Calculated properties

orthorhombic MgGeN<sub>2</sub>, C-on-N substitution (site 2 of 2), 1/16 substitution by DFT-LDA => a-axis lattice constant 5.459 Å, unit-cell edge length b 6.593 Å, length of lattice vector c 5.182 Å, doped-site bond distance d<sub>avg</sub>, averaged over the 4 nearest neighbours 2.024 Å, relative variation of the volume per atom 1.044 %
BiSbSe<sub>3</sub> [R3m] by PBE+D3(BJ) => a-axis lattice constant 4.085 Å, length of lattice vector c 28.23 Å, D<sub>calc</sub> 6.932 g/cc, mean distance to the closest neighbouring atom 2.865 Å, average interlayer distance d 9.410 Å
AgF<sub>2</sub> [P2<sub>1</sub>/c], freestanding sheet, thickness 1 layer by PBE+D3(BJ) (remark: doubtful) => a-axis lattice constant 3.950 Å
InGaAl2O6 [Cm] by DFT (PBEsol) => a-axis lattice constant 12.44 Å, unit-cell edge length b 3.086 Å, length of lattice vector c 5.843 Å, D<sub>calc</sub> 5.072 g/cc, mean distance to the closest neighbouring atom 1.828 Å, mean separation ⟨d⟩ between indium and its 6 closest neighbors 2.149 Å
PdNi<sub>2</sub> [Immm] by DFT (PBEsol) => a-axis lattice constant 2.605 Å, unit-cell edge length b 3.523 Å, length of lattice vector c 7.776 Å, D<sub>calc</sub> 10.42 g/cc, mean distance to the closest neighbouring atom 2.513 Å, shortest interatomic contact 2.497 Å
Mg3CdZn2O6 [Cm] by DFT (PBEsol) => a-axis lattice constant 17.32 Å, unit-cell edge length b 3.307 Å, length of lattice vector c 5.248 Å, D<sub>calc</sub> 4.554 g/cc, mean distance to the closest neighbouring atom 1.984 Å, interaxial angle β in the conventional cell 90.32 degrees
AgAl3 [P4/mmm], Si substituting for Al (next to 4 Ag and 8 Al), under -1% of biaxial strain in the (001) plane, 4.17% Si by DFT (PBE) => a-axis lattice constant 2.860 Å, length of lattice vector c 8.065 Å, doped-site bond distance d<sub>avg</sub>, averaged over the 12 nearest neighbours 2.854 Å, relative variation of the volume per atom 0.193 %
ScCuSTe [Pmm2] by r2SCAN meta-GGA => a-axis lattice constant 4.033 Å, unit-cell edge length b 4.802 Å, length of lattice vector c 4.488 Å
PbCdTe<sub>2</sub> [R-3m] by DFT (PBEsol) => a-axis lattice constant 4.406 Å, length of lattice vector c 21.48 Å, D<sub>calc</sub> 7.930 g/cc, mean distance to the closest neighbouring atom 3.067 Å, shortest interatomic contact 3.021 Å
Ge3Si2 [R-3m] by DFT (PBEsol) => a-axis lattice constant 3.947 Å, length of lattice vector c 48.35 Å
NdPt3 [Pm-3m] by DFT (PBEsol) => a-axis lattice constant 4.104 Å, D<sub>calc</sub> 17.52 g/cc, mean distance to the closest neighbouring atom 2.902 Å, shortest interatomic contact 2.902 Å; vs experiment: a = 4.059 Å (ordered Cu3Au type)
ThCu<sub>2</sub> [P6/mmm], Co-on-Cu substitution, Co doping level: 8.33% by r2SCAN meta-GGA => a-axis lattice constant 4.311 Å, length of lattice vector c 3.566 Å, doped-site bond distance d<sub>avg</sub>, averaged over the 3 nearest neighbours 2.545 Å, relative variation of the volume per atom -0.200 %
cubic Laves phase CaPd<sub>2</sub>, Hf-on-Ca substitution, Hf doping level: 25% by DFT (PBEsol) => a-axis lattice constant 7.543 Å, doped-site bond distance d<sub>avg</sub>, averaged over the 16 nearest neighbours 3.128 Å, relative variation of the volume per atom -2.553 %
In3Al5N8 [Pm] by r2SCAN meta-GGA => a-axis lattice constant 5.684 Å, unit-cell edge length b 3.253 Å, length of lattice vector c 10.57 Å
Ga<sub>3</sub>PAs<sub>2</sub> [P3m1] by DFT (PBE) => a-axis lattice constant 3.993 Å, length of lattice vector c 19.75 Å
TiP-type ZrAs, P-on-As substitution (site 1 of 2), 1/16 substitution by DFT (PBEsol) => a-axis lattice constant 3.777 Å, length of lattice vector c 12.79 Å, doped-site bond distance d<sub>avg</sub>, averaged over the 6 nearest neighbours 2.555 Å, relative variation of the volume per atom -0.592 %
ordered In<sub>2.5</sub>Al<sub>0.5</sub>NSb<sub>2</sub> [Pm], Ge-on-In substitution (site 3 of 5), Ge doping level: 10% by r2SCAN meta-GGA => a-axis lattice constant 7.311 Å, unit-cell edge length b 4.215 Å, length of lattice vector c 10.17 Å, avg. dopant–NN distance 1.923 Å, relative variation of the volume per atom -0.689 %
1T-VS<sub>2</sub>, P-on-S substitution, 1/18 substitution by r²SCAN+D3(BJ) => a-axis lattice constant 3.175 Å, length of lattice vector c 5.750 Å, doped-site bond distance d<sub>avg</sub>, averaged over the 3 nearest neighbours 2.359 Å, relative variation of the volume per atom -0.881 %
Sc [Fm-3m] by DFT (PBEsol) => a-axis lattice constant 4.548 Å, D<sub>calc</sub> 3.174 g/cc, mean distance to the closest neighbouring atom 3.216 Å, mean separation ⟨d⟩ between scandium and its 12 closest neighbors 3.216 Å; vs experiment: a = 4.541 Å (diffraction); Sc (hexagonal, P63/mmc): density 2.989 g/cm³
delta-WN by DFT (PBEsol) => a-axis lattice constant 2.849 Å, length of lattice vector c 2.875 Å; vs experiment: a = 2.893, c = 2.826 Å (delta, hexagonal)
VNbO4 [Imm2] by DFT (PBEsol) => a-axis lattice constant 3.945 Å, unit-cell edge length b 6.146 Å, length of lattice vector c 8.684 Å, D<sub>calc</sub> 3.278 g/cc, mean distance to the closest neighbouring atom 1.858 Å, shortest interatomic contact 1.811 Å
ordered In<sub>0.75</sub>Ga<sub>0.25</sub>Se<sub>0.75</sub>S<sub>0.25</sub> [P3m1], N-on-S substitution, -3% biaxial strain in the (0001) plane (indexed on the ordered cell), 1 in 4 by PBE+D3(BJ) => a-axis lattice constant 3.811 Å, length of lattice vector c 16.29 Å, doped-site bond distance d<sub>avg</sub>, averaged over the 3 nearest neighbours 2.127 Å, relative variation of the volume per atom -2.357 %
HfCoNiSi<sub>2</sub> [I-4m2] by DFT (PBEsol) => a-axis lattice constant 3.688 Å, length of lattice vector c 9.630 Å, D<sub>calc</sub> 8.934 g/cc, mean distance to the closest neighbouring atom 2.356 Å, shortest interatomic contact 2.233 Å
GaAlO3 [R3m] by DFT (PBEsol) => a-axis lattice constant 3.087 Å, length of lattice vector c 35.27 Å
TaSiC<sub>2</sub> [P3m1] by r2SCAN meta-GGA => a-axis lattice constant 3.214 Å, length of lattice vector c 21.90 Å
NaTiAsCl [R3m] by DFT-LDA => a-axis lattice constant 3.493 Å, length of lattice vector c 21.39 Å, D<sub>calc</sub> 3.994 g/cc, mean distance to the closest neighbouring atom 2.603 Å, shortest interatomic contact 2.502 Å
La2MnSb4 [P-4m2] by r2SCAN meta-GGA => a-axis lattice constant 4.456 Å, length of lattice vector c 10.39 Å
C15 CaRh<sub>2</sub>, Ni-on-Rh substitution, 1/16 substitution by DFT (PBE) => a-axis lattice constant 7.541 Å, doped-site bond distance d<sub>avg</sub>, averaged over the 6 nearest neighbours 2.627 Å, relative variation of the volume per atom -0.871 %
ordered AgAl<sub>0.5</sub>Ga<sub>0.5</sub>Te<sub>2</sub> [I-4], Co-on-Al substitution, 1/4 substitution by DFT (PBE) => a-axis lattice constant 6.369 Å, length of lattice vector c 12.26 Å, doped-site bond distance d<sub>avg</sub>, averaged over the 4 nearest neighbours 2.527 Å, relative variation of the volume per atom -1.539 %
IrCoAl<sub>4</sub> [P4/mmm] by DFT (PBEsol) => a-axis lattice constant 4.176 Å, length of lattice vector c 5.421 Å
Ag<sub>2</sub>CuAl<sub>3</sub> [P3m1], In-on-Al substitution (next to 3 Ag and 9 Al), 1/12 substitution by DFT (PBE) => a-axis lattice constant 2.937 Å, length of lattice vector c 13.15 Å, doped-site bond distance d<sub>avg</sub>, averaged over the 12 nearest neighbours 2.917 Å, relative variation of the volume per atom 2.393 %
PdNiGeSi [Pmc2<sub>1</sub>] by DFT-LDA => a-axis lattice constant 3.416 Å, unit-cell edge length b 5.906 Å, length of lattice vector c 5.379 Å, D<sub>calc</sub> 8.135 g/cc, mean distance to the closest neighbouring atom 2.335 Å, shortest interatomic contact 2.318 Å